Task: estimate the PBEsol+DMFT result for Ni3Co (P63/mmc) (-2.4% biaxial strain in the (0001) plane).
Answer: calculated E_gap 0.00 eV

Task: estimate the LAK result for 2H-MoTe₂.
Answer: calculated E_gap 0.94 eV
Experimentally, it has a band gap of 0.83 eV (2H hexagonal).

Q: What does DFT-LDA give for Cu₃V₄LuO₁₂ (Im3̄)?
A: The calculated E_gap is 0.00 eV.

Q: What does HSE06 hybrid DFT give for SnInMgSb (P4mm) (under uniaxial strain of +1.5% in the [001] direction, other dimensions fixed)?
A: The calculated E_gap is 0.00 eV.

Task: estimate the HSE06+D3(BJ) result for C7H8N4O (P21) (remark: doubtful: it relaxed to a cell whose proportions differ from the given one's by over 8%).
Answer: calculated E_gap 4.67 eV

Task: estimate the BLYP result for In3Y4BN8 (P3m1).
Answer: calculated E_gap 0.26 eV

Q: What does HSE06 hybrid DFT give for Ge₆SSe₄Te (P3m1)?
A: The calculated E_gap is 0.49 eV.

Task: estimate the HSE06 hybrid DFT result for ZrSrTeO₆ (P312).
Answer: calculated E_gap 4.64 eV

Task: estimate the GGA-PBEsol result for TlCsCl₃ (Pm3̄m).
Answer: calculated E_gap 0.00 eV
As measured, TlCsCl3 (perovskite) has an optical gap of 2.5 eV (approximate).

Task: estimate the sX-LDA result for Sc₂LiNaS₄ (P3m1) (under biaxial strain of -1.5% in the (0001) plane).
Answer: calculated E_gap 2.09 eV

Q: What does HSE06 hybrid DFT give for Sn₃P₄ (P4̄3m) (under biaxial strain of +0.8% in the (111) plane)?
A: The calculated E_gap is 1.53 eV.

Task: estimate the HSE03 result for RhMo₃ (Pm3̄n).
Answer: calculated E_gap 0.00 eV